| formula | method | formation energy per atom [eV/atom] | lab value |
|---|---|---|---|
| cuprostibite (Cu₂Sb) | PBEsol | 0.00 | formation enthalpy -12 kJ/mol, or -0.04 eV/atom (thermochemical compilation) |